CeIr2B in I41/amd; r²SCAN; magnetization M 0.1 μB per atom
Nb₂AgS₄ in #156; r²SCAN+rVV10; formation enthalpy -1.1 eV atom⁻¹
W2AlSi3 in P4mm; r²SCAN; volume 14 Å3/atom
Al₂CaO₄ in #227; r²SCAN+rVV10; magnetization M 0.0 μB per atom
Ru₃LuB₂ in #191, (202̄1) surface; r²SCAN; surface formation energy 2.4 J m⁻²
Co₃Mn in #59; r²SCAN; formation enthalpy 0.1 eV atom⁻¹
α-WSnO₄; r²SCAN; formation enthalpy -2.0 eV atom⁻¹ [expt.: WSnO4 (phase not stated): formation enthalpy = -1163 kJ/mol (298 K)]
2H-GaS, phosphorus interstitial; the study of a defect in DD-RSH-CAM (with r²SCAN+rVV10's lattice and size correction); DD-RSH-CAM donor ionization energy 1.70 eV; defect acceptor ionization energy E_A − E_V from DD-RSH-CAM 1.18 eV; DD-RSH-CAM energy separation between the deepest defect level and the nearer of the VBM and CBM 1.18 eV
K₂Te₃ in #62; r²SCAN+rVV10; volume 37 Å3/atom [expt.: volume = 38.32 Å³/atom (diffraction)]
Gd₄SiI₅ in #12; r²SCAN; shear modulus μ 17 GPa; tensile modulus 41 GPa
ZrWMo in Imma; RPBE (remark: −2.50 eV and −2.46 eV on other faces); RPBE adsorption energy of N -1.94 eV
Cu2CdO4 in I41/a; HSE06; theoretical minimum direct energy gap 1.75 eV; theoretical electronic band gap E_g with SOC included 1.75 eV
Zn₂CdTe₂S in #36; r²SCAN+rVV10, without spin-orbit coupling, at 300 K; electron density-of-states effective mass 0.13 m_0; valence-band DOS effective mass 0.90 m_0
Ni₂YSi₂ in #139, (103) surface; RPBE (remark: on (103), next to Ni, Si and Y); RPBE dissociative adsorption energy of H₂ (adjacent fragments) 0.13 eV
In₅Hg₄Se in #166, (101̄) surface; r²SCAN+rVV10; work function Φ 4.1 eV
TaAlO₄ in #12, tantalum-site zirconium; the study of a defect (r²SCAN, against HSE06's band edges, with one trapped carrier's self-interaction removed); formation energy of the defect with the Fermi level at mid-gap, under growth conditions that favour it 0.83 eV
Ag₃Pd₆Sb in #11; r²SCAN; H adsorption energy (r2SCAN) -0.63 eV; S adsorption energy (r2SCAN) -1.351 eV; r2SCAN adsorption energy of H relative to that of S 0.72 eV
Pb2Ti3O8 in C2/m; HSE06; theoretical minimum direct energy gap 3.00 eV
TlMg₃₁Ge₁₆ in #217; r²SCAN; formation enthalpy -0.3 eV atom⁻¹
RbAs in #19; r²SCAN; bulk modulus B 16 GPa
Pd₅Mg₂Te in #55; r²SCAN; theoretical bandgap 0.0 eV
PdRhO2 in R-3m, (01-12) surface; RPBE; RPBE adsorption energy of O 2.26 eV; RPBE adsorption energy of Cl -0.40 eV; difference in energy of adsorption (O minus Cl) at the GGA-RPBE level 2.67 eV
ZrSiO₄ in #141; r²SCAN+rVV10; volume 11 Å3/atom [expt.: volume = 10.90 Å³/atom (diffraction)]
PbFCl-type LaSF; r²SCAN+rVV10; volume 19 Å3/atom [expt.: volume = 19.09 Å³/atom (diffraction)]